Computed values

2H-AgGaO2 | HSE06 | volume 12.0 Å³ per atom [experiment: AgGaO2 (Pna21): volume = 13.59 Å³/atom (293 K, diffraction)]
Mn2CrN4 (Fd-3m) | r2SCAN | volume 9.7 Å³ per atom
Sr2GaOsO6 (strontium gallium osmium oxide) (P4/mmm, No. 123) | r2SCAN | volume 12.0 Å³ per atom
Gd2O2(CO3) (Cmcm) | r2SCAN | volume 12.7 Å³ per atom
Cr3O8 (chromium oxide) (P-3, No. 147) | r2SCAN | volume 13.9 Å³ per atom
Li3Mn3SiAs2 (P-62m) | r2SCAN | volume 15.7 Å³ per atom
NaTl2Fe3O6 (P1) | r2SCAN | volume 17.2 Å³ per atom
Co-Rh compound Co3Rh (P63/mmc, No. 194) | r2SCAN | volume 11.7 Å³ per atom
Hf2BN (Cmcm) | r2SCAN | volume 12.3 Å³ per atom
SrCaMg2Si2 (strontium calcium magnesium silicide) (P4mm, No. 99) | r2SCAN | volume 24.5 Å³ per atom
LaRhIn4 (Pmma) | r2SCAN | volume 23.5 Å³ per atom
Rb2MnAuF8 (C2/m) | r2SCAN+U+rVV10 | volume 16.4 Å³ per atom
TlZnCl3 (thallium zinc chloride) (Cmcm, No. 63) | r2SCAN | volume 23.9 Å³ per atom
NiVO3 (nickel vanadium oxide) (Cc, No. 9) | r2SCAN+U | volume 9.8 Å³ per atom
Sr3InO (strontium indium oxide) (Pm-3m, No. 221), no spin | r2SCAN | volume 28.1 Å³ per atom
Mn2OCl4 (P-1, No. 2) | r2SCAN | volume 21.4 Å³ per atom